1. Re3N (P-6m2), (11-20) surface, 4.2 Å film: PBEsol WF 4.61 eV
2. bcc Fe (#229), (001) face, 4.2 Å slab: PBEsol DOS within ~0.2 eV of E_F 1.202 states/eV per atom, spin polarization near the Fermi level -64.98 %, maximum site-projected spin moment 2.880 Bohr magnetons
3. BaSrCuO3 (Imm2), (010) surface, 8.1 Å film: SevenNet-l3i5 (machine-learned potential) surface energy γ 0.68 J/m2
4. MnP-type PtSi, (001) face, 11.9 Å slab: RPBE (remark: doubtful: it includes the strain energy of another functional's geometry) surface energy γ 1.25 J/m2
5. anti-bixbyite Be₃P₂, Al incorporated on the Be sublattice, substituted fraction x = 1/24: PBEsol (remark: doubtful) energy of substitution 1.13 eV
6. copper indium aluminum oxide (Cu₂InAlO₄) (#164), Mg incorporated on the Cu sublattice, substituted fraction x = 1/8: PBEsol lattice parameter along the a axis 3.066 Å, unit-cell parameter c 11.63 Å, ⟨d⟩ from the doped site to its 2 NNs 1.903 Å, volume change per atom 1.212 %
7. silver phosphide (AgP₂) (#14): HSE06@PBE calculated E_g (direct) 1.341 eV
8. LiFeO2 (R-3m), (11-20) surface, 5.6 Å film: PBEsol magnetic moment per atom 0.75 μB/atom
9. scandium aluminum indium nitride (Sc₆AlIn₃N₁₀) (#6): PBE (remark: doubtful: it includes the strain energy of another functional's geometry) formation enthalpy -1.31 eV per atom
10. calcium iron cobalt phosphide (CaFeCoP₂) (#119), (100) face, 5.7 Å slab: PBE (remark: doubtful) surface energy γ 1.61 J/m2
11. NbSn2 (Fddd): PBE lattice parameter along the a axis 5.721 Å, b-axis lattice constant 9.909 Å, unit-cell parameter c 19.32 Å, crystal density 8.011 g/cm³, ⟨d_NN⟩ 2.904 Å, shortest interatomic contact 2.862 Å [measured: a = 5.648, b = 9.86, c = 19.127 Å (diffraction, on the paper's own axes), density 8.08 g/cm³]
12. Sn₂GeSeTe₂ (#156), neutral Sn on the Se site, supercell of 24 atoms: PBEsol calculated HOMO-LUMO gap 0.000 eV
13. 3C-SiC (F-43m), (110) surface, 13.9 Å film, hydrogen-capped: PBE+D3(BJ) ionization potential (IP) 5.06 eV
14. barium lanthanum bismuth chloride (BaLaBiCl₈) (#5): AM05 hole conductivity effective mass (directional harmonic mean) 1.643 m_0
15. SrHfPt₂Bi₂ intermetallic (#160): PET-MAD-S 1.6 (machine-learned potential) volume per atom 26.2 Å³/atom
16. indium gallium aluminum arsenide (InGa₂Al₂As₅) (#160), (112̄0) face, 4.1 Å slab: PBE surface energy γ 0.45 J/m2
17. aluminum indium gallium antimonide (AlInGa₂Sb₄) (#8): MACE-MPA-0 (machine-learned potential) volume per atom 31.3 Å³/atom
18. MgZn3O4 (Pm), neutral O vacancy (site 1 of 4), 32-atom cell: HSE06@PBE calculated widest DOS gap near the Fermi level E_F 3.255 eV, calculated HOMO-LUMO gap 3.255 eV [measured: Mg0.25Zn0.75O (alloy, wurtzite, P63mc): band gap 3.8 eV (film, 300 K, optical absorption)]
19. rock-salt MgSe (#225), neutral missing Se atom, supercell of 32 atoms: HSE06@PBE calculated widest DOS gap near the Fermi level E_F 1.159 eV, calculated HOMO-LUMO gap 1.159 eV [measured: undoped MgSe (zinc blende, F-43m): band gap 4.05 eV (300 K)]
20. Y₂BNBr₂ (#8), sheet, layer number N = 1: PBE+D3(BJ) energy of cleavage 0.25 J/m2
21. GeTe, sheet: LDA E_vac − E_CBM 3.71 eV
22. chromium manganese telluride (CrMnTe₂) (#123), (110) face, 8.6 Å slab: PET-OMat-S (machine-learned potential) surface energy γ 0.29 J/m2
23. CsRbPdHgI6 (I-4m2): PBE (remark: doubtful) hole conductivity effective mass (directional harmonic mean) 1.263 m_0
24. Mg₃F₂Br₄ (#139), (100) face, 7.8 Å slab: PBE ionization potential (IP) 7.34 eV
25. AlB₂N₃ (#44), C incorporated on the N sublattice (4-fold site), substituted fraction x = 1/15: PBE total magnetic moment per cell 0.999 Bohr magnetons, maximum site-projected spin moment 0.321 Bohr magnetons
26. In2Al2P3Bi (Pm), Si substituting for Bi, 1 in 4: r2SCAN lattice parameter along the a axis 5.945 Å, b-axis lattice constant 4.073 Å, unit-cell parameter c 8.283 Å, ⟨d⟩ from the doped site to its 4 NNs 2.484 Å, volume change per atom -2.116 %
27. hafnium tin selenide (HfSnSe₄), sheet: PBEsol lattice parameter along the a axis 3.698 Å, b-axis lattice constant 6.655 Å, ⟨d_NN⟩ 2.672 Å, thickness between the outermost atoms 3.178 Å, mean interatomic distance between hafnium and its 6 nearest neighbouring atoms 2.665 Å
28. ScCu₃ intermetallic (#139), (100) face, 3.9 Å slab: LDA WF 3.63 eV
29. HfCo2 (Fd-3m), Fe substituting for Co, 1 in 16: PBEsol DOS within ~0.4 eV of E_F 1.235 states/eV per atom
30. GeSe, sheet: r2SCAN ionization potential (IP) 4.65 eV
31. Al₄P₂AsSb (#160), (112̄0) face, 4.1 Å slab: r2SCAN ⟨d_NN⟩ 2.347 Å, extent of the slab's atomic coordinates along the surface normal 3.051 Å, shortest interatomic contact 2.286 Å
32. MgZnGeSiO₆ (#146): rigid-ion Morse (force field) Debye temperature from elastic constants 665.4 K